Crystal, Symmetry, System, Method, Remark, Result, experiment
BaMg₄Sn₂Si, P4/mmm, fixed BaMg₄Ge₂Si cell, r2SCAN, -, avg. NN distance rNN 2.840 Å; mean distance between the tin site and the 5 closest atoms 2.760 Å, -
Rb₂K₃AgO₂Te, Pmm2, +3% biaxial strain parallel to (100), DD-RSH-CAM, -, calculated minimum vertical band gap 3.637 eV, -
Mg2PtO4, Pbam, -, HSE06, -, calculated minimum vertical band gap 3.922 eV, -
Mg2SnGeN4, Pc, -, rev-vdW-DF2, doubtful: it includes the strain energy of another functional's geometry, mixing enthalpy with respect to Pna21 MgGeN₂ and Pna21 MgSnN₂ 4.685 meV/atom, -
LuYTl₂Te₃S, Pm, -, r2SCAN, -, mean atomic volume 32.4 Å³ per atom, -
ordered Cs₂Sr₂As₀.₅P₀.₅Bi, I4mm, -, MACE-MPA-0 (machine-learned potential), -, Debye temperature from elastic constants 126.9 K, -
Gd₂BiO₂, I4/mmm, -, SCAN+rVV10, -, DOS within ~0.2 eV of EF 0.120 states/eV per atom; DOS spin polarization near EF -2.55 %; maximum site-projected spin moment 6.840 Bohr magnetons, -
magnesium ditantalate, Amm2, -, HSE06+BSE, -, exciton binding energy (lowest direct state) 2.115 eV; lowest bright exciton energy 3.373 eV; refractive index at 589 nm including excitonic effects 1.790, "MgTa2O6 (P42/mnm): refractive index 2.07 (in the basal plane, direct focusing in a polarizing microscope)"